According to HSE06, Pb3Zn5S8 (space group P3m1) has a calculated minimum vertical band gap of 1.084 eV.
According to LDA, K2CdH4 (space group I4/mmm) (on the lattice of K2MgH4) has a calculated minimum vertical band gap of 2.684 eV.
According to r2SCANh, Cd2Zn4S5Se (space group P3m1) has a calculated minimum vertical band gap of 1.680 eV.
In experiments on Sr2YTaO6 (P21/c) at ambient pressure, the optical gap is 4.7 eV (at room temperature, from the onset of optical absorption). According to HSE06, double perovskite Sr₂YTaO₆ (pressurized to 8 GPa) has a calculated minimum vertical band gap of 5.617 eV.
At the HSE06 level, Al₆Si₅ (space group No. 167) shows a calculated minimum vertical band gap of 1.316 eV and a hole effective mass mh* harmonically averaged over directions of 0.341 m0.
According to HSE06+D3(BJ), ZrTeS₂ (space group No. 6) ((001) biaxial strain, ε = +2%) has a calculated minimum vertical band gap of 0.975 eV.
At the mTASK level, C₁₆H₈F₆O₆S₂ (space group No. 2) (pressurized to 6 GPa) shows a calculated minimum vertical band gap of 2.168 eV.
According to LDA, In₂GaTeSe₂ (space group No. 8) (uniaxial strain ∥ [100]: -3%) has a calculated minimum vertical band gap of 0.466 eV.
According to HISS+SOC, BiAsSe₃ (space group No. 160) has a calculated minimum vertical band gap of 0.694 eV.
According to DD-r2SCANH, X2-Sc₂SiO₅ has a calculated minimum vertical band gap of 7.580 eV.
According to HSE06, TiSnPtS6 (space group P3m1) has a calculated minimum vertical band gap of 1.249 eV.
At the HSE06 level, SrCaW₂O₈ (space group No. 82) shows a calculated minimum vertical band gap of 5.893 eV and a hole effective mass mh* harmonically averaged over directions of 2.319 m0.